- Sn3C2Ge (Cm): PET-MAD-S 1.6 (machine-learned potential) volume 19.5 Å³ per atom
- tetragonal BeMgGe2As4 (I-42m): r2SCAN+SOC volume 22.1 Å³ per atom
- trigonal Mg2HgZn5Se8 (P3m1): PET-OMat-S+D3(BJ) (machine-learned potential) volume 24.2 Å³ per atom
- stannite Cu2ZnSiS4 (I-42m): DFT-PBEsol volume 17.5 Å³ per atom [observed: Cu2ZnSiS4 (Pmn21): volume 18.26 Å³/atom (296 K, diffraction)]
- monoclinic YScO4 (Cm): DFT (r2SCAN) volume 11.7 Å³ per atom
- tetragonal LaCuRhGe2 (I-4m2): DFT-PBEsol volume 18.1 Å³ per atom
- triclinic CuHg2GaTeS3 (P1): BEEF-vdW volume 25.6 Å³ per atom
- tetragonal BaYNi2Si2 (P4mm): hybrid DFT (HSE06) (remark: doubtful: it relaxed to a cell whose proportions differ from the given one's by over 8%) volume 22.0 Å³ per atom
- rhombohedral Sn4S7Se (R3m), under 4.5 GPa: PET-OMat-S (machine-learned potential) volume 22.5 Å³ per atom
- WMo3Se8 (P-6m2), -0.75% uniaxial strain along [11-20]: GFN1-xTB (tight binding) (remark: doubtful: it relaxed to a cell whose proportions differ from the given one's by over 8%) volume 19.6 Å³ per atom
- LaCuIn3 (Fmm2): hybrid DFT (HSE06) volume 24.0 Å³ per atom
- GeSi3C4 (P-4m2), +3% uniaxial strain along [001]: DFT-PBEsol volume 10.9 Å³ per atom
- triclinic Cd2Mg3ZnS2Se4 (P1): hybrid DFT (HSE06) volume 25.4 Å³ per atom
- trigonal KAlO2 (P-3m1): DFT (r2SCAN) volume 11.2 Å³ per atom [observed: KAlO2 (Pbca): volume 14.35 Å³/atom (diffraction)]
- monoclinic Ge4F4I3Br (Cm): vdW-DF3-opt1 volume 23.6 Å³ per atom
- tetragonal BaRu2SiP (I4mm): DFT-PBEsol volume 19.3 Å³ per atom
- Ti6Ga2C (P4/mmm), -2% uniaxial strain along [001]: PET-MAD-S 1.6 (machine-learned potential) volume 14.9 Å³ per atom
- SrCuGe (P-6m2): DFT (LDA) volume 21.8 Å³ per atom
- Zn3Al (C2/m), -2% biaxial strain in the (010) plane: SevenNet-0 (machine-learned potential) volume 15.5 Å³ per atom
- hexagonal TiTe2 (P6_3/mmc): r2SCAN+rVV10+SOC volume 27.3 Å³ per atom [observed: TiTe2 (P-3m1): volume 26.76 Å³/atom (diffraction)]
- beta-TeO3, (0001) biaxial strain, ε = +2.4%: LAK volume 12.0 Å³ per atom [observed: unstrained TeO3 (R-3c): volume 11.27 Å³/atom (diffraction)]
- tetragonal Cs4Ba3SrBi4 (I-42m): PBE0+SOC volume 54.7 Å³ per atom
- tetragonal MgHg2Zn2Se5 (I-4m2): DFT (r2SCAN) volume 26.0 Å³ per atom
- HfPd2Cu (P4/mmm): DFT (LDA) volume 14.7 Å³ per atom